At the r²SCAN+D3(BJ) level, NbMo₃Se₈ [Pmm2, No. 25] (uniaxial strain ∥ [001]: +1.5%) shows a maximum first-shell bond length around niobium of 2.590 Å and an average transverse strain of -0.316 %.
At the PBEsol level, Cs2CuScCl6 [P-3m1] (-1% biaxial strain in the (11-20) plane) shows a strain energy Es of 1.008 meV/atom and a half-trace of the in-plane stress tensor (compression negative) of -0.435 GPa.
According to WC, cubic barium titanate (remark: doubtful) has a harmonic mean of the directional hole effective masses of 1.098 m0.
According to PBEsol, half-Heusler MgCuSb has a N(E) within ~0.2 eV of EF of 0.153 states/eV per atom and an average electron speed at the Fermi level of 6.591 10⁵ m/s.
At the PBE level, ZrN [P-6m2] shows a DOS(EF) of 0.917 states/eV per atom and an average electron speed at the Fermi level of 2.805 10⁵ m/s.
At the PBE level, HfSi [Cmmm] (started as Amm2) shows a V/N of 17.7 Å3/atom. When HfSi (Pnma) is measured, the volume is 16.97 Å³/atom (diffraction).
At the MACE-MPA-0 (machine-learned potential) level, YGdO₃ [P3m1, No. 156] shows a V/N of 14.1 Å3/atom.
At the MACE-MPA-0 (machine-learned potential) level, Y₂NiTiO₆ [P4/mmm, No. 123] (remark: not the ground state) shows a V/N of 11.6 Å3/atom.
According to TPSS, ordered Hg₀.₅Zn₀.₅S [P6₃mc, No. 186] has a harmonic mean of the directional hole effective masses of 0.225 m0.
At the PBEsol level, ordered Ge₀.₁₂₅Si₀.₈₇₅ [Amm2, No. 38] shows a lowest zone-center optical phonon frequency (negative if imaginary) of 86.72 cm^-1.
At the LDA level, KLaCr₂O₆ [P4/mmm, No. 123] (at p = 4 GPa) shows a net magnetic moment μ of 0.40 μB per atom.
At the r2SCAN level, iron platinum (FePt) [R3̄m, No. 166] (ferromagnetic) shows a net magnetic moment μ of 1.68 μB per atom. When FePt (P4/mmm) is measured, the saturation moment per atom is 1.7 μB (magnetization).
According to PET-MAD-S 1.6 (machine-learned potential), Ge7C [P3m1] has a compression modulus of 77 GPa.
At the PBE level, ordered Si₁.₅Ge₁.₅N₄ [Pm, No. 6] (+1.2% isotropic strain within the (001) plane) shows a calculated band gap of 2.91 eV.
At the PBE level, Pb₂LaNbO₆ [Fm3̄m, No. 225] shows a calculated band gap of 1.66 eV.
According to CHGNet 0.3.0 (machine-learned potential), Ni₂TeO [P4/mmm, No. 123] (remark: not the ground state) has a V/N of 14.4 Å3/atom.